Computed values

[PET-MAD-S 1.6 (machine-learned potential)] Li4ZrCO6 (C2, No. 5), under 16 GPa pressure: atomic volume = 8.9 A^3/atom
[GFN1-xTB (tight binding)] CuPt-type In0.5Ga0.5P, under uniaxial strain of +1% in the [0001] direction: atomic volume = 24.2 A^3/atom
[r²SCAN+rVV10] In4C2Ge (R3m, No. 160), under 4 GPa pressure: atomic volume = 19.1 A^3/atom
[DFT-PBE] La2Ru2I (P63/mmc): atomic volume = 29.2 A^3/atom
[DFT-PBEsol] RuNiCuAl (P4mm, No. 99), under uniaxial strain of +1% in the [001] direction: atomic volume = 12.1 A^3/atom
[AM05] Ti3Co3GeSi2 (P-62m, No. 189): atomic volume = 12.8 A^3/atom
[CHGNet 0.3.0 (machine-learned potential)] rock salt yttrium monosulfide: atomic volume = 21.3 A^3/atom [lab value: volume = 20.65 Å³/atom (diffraction)]
[DFT (LDA)] 1T-hafnium disulfide, (0001) in-plane biaxial strain of -1%: atomic volume = 20.2 A^3/atom
[DFT-PBEsol] molybdenum (Mo): atomic volume = 15.3 A^3/atom [lab value: volume = 15.57 Å³/atom (diffraction)]
[SevenNet-l3i5 (machine-learned potential)] Th2Al (I4/mcm, No. 140): atomic volume = 28.2 A^3/atom
[DFT-PBEsol] ordered SnGe1.5Si0.5N4 (Cm, No. 8): atomic volume = 10.8 A^3/atom
[MACE-MPA-0 (machine-learned potential)] BiRu2AsO6 (R3, No. 146), under 12 GPa pressure: atomic volume = 11.1 A^3/atom
[MACE-MPA-0 (machine-learned potential)] L12 NbZn3 (Pm-3m, No. 221): atomic volume = 15.3 A^3/atom [lab value: volume = 15.22 Å³/atom (diffraction)]
[DFT-PBE] ordered Sn0.375Si0.625 (R3m, No. 160): atomic volume = 26.0 A^3/atom
[DFT (LDA)] NbMoN2 (P-3m1): atomic volume = 10.0 A^3/atom
[DFT-PBEsol] cubic perovskite lanthanum scandate (Pm-3m, No. 221): atomic volume = 13.0 A^3/atom [lab value: LaScO3 (Pnma): volume = 13.31 Å³/atom (diffraction)]